With PET-OMat-S (machine-learned potential), we obtain for orthorhombic Na₂PdS₂ (sodium palladium sulfide) in Cmc2₁, orthorhombic (remark: without LO-TO splitting) an ω_max(Γ) of 319 cm⁻¹.
With B3PW91, we obtain for rhombohedral Al₂SnI₆ (aluminum tin iodide) in R3, rhombohedral (lattice fixed to that of Ga₂SnI₆) a theoretical direct gap Eg,dir of 3.308 eV.
With MACE-MPA-0 (machine-learned potential), we obtain for orthorhombic CuSbS in Pmn2₁, orthorhombic a lowest optical-branch frequency at the BZ center (negative for an imaginary mode) of 54.64 cm⁻¹.
Calculations on Fe2TlSe3 in Cmcm (on the lattice of Fe2TlS3) with DFT (PBEsol) yield an average nearest-neighbor distance of 2.377 Å and a first-shell ⟨d⟩ at the Se site of 2.228 Å.
Experiment gives unstrained ZnTe (P63mc) a volume of 27.59 Å³/atom (diffraction). Calculations on wurtzite ZnTe in P63mc (-2.4% biaxial strain in the (10-10) plane) with bond-order (force field) yield a mean atomic volume of 26.8 A^3/atom.
Calculations on hexagonal V₄AuAlB₂ (vanadium gold aluminum boride) in P6̄m2, hexagonal with HSE06 hybrid DFT yield an elastic tensor component C33 of 315.2 GPa, an elastic tensor component C44 of 99.71 GPa, a Poisson's ratio from the Hill-averaged bulk and shear moduli of 0.268, a polycrystalline longitudinal sound velocity of 6.500 km/s, a polycrystalline transverse sound velocity of 3.658 km/s and an elastic Debye temperature θD of 523.0 K.
With PBE0, we obtain for Sn2H2Cl4 in P21/c (-1% biaxial strain in the (001) plane) a theoretical E_gap of 5.09 eV.
With SOGGA11, we obtain for monoclinic In₂ScSiSe₂ in C2/c, monoclinic (under 1 GPa) an electronic density of states near the Fermi level (within about 0.4 eV) of 0.313 states/eV per atom.
With HSE03, we obtain for CsCoCl3 in P63/mmc (+1.5% biaxial strain in the (0001) plane) a total magnetic moment per atom of 0.60 μB per atom.
In the lab, N2 (Pa-3) shows an optical gap of 8.5 eV (film, 6 K, VUV absorption). With B1WC, we obtain for N in P21 (at 3 GPa) a theoretical direct gap Eg,dir of 8.552 eV.
With DFT (PBEsol), we obtain for Mn2FeAl3 in P4/mmm (+2% biaxial strain in the (001) plane, other dimensions held) an average nearest-neighbor distance of 2.518 Å, a distance from aluminum to the closest atom in its first coordination shell of 2.464 Å and a maximum first-shell bond length around aluminum of 3.146 Å.
With HSE06 hybrid DFT, we obtain for monoclinic C₆H₈Cl₂N₂Pd in P2/c, monoclinic (+1% (010) biaxial strain) a theoretical E_gap of 2.90 eV.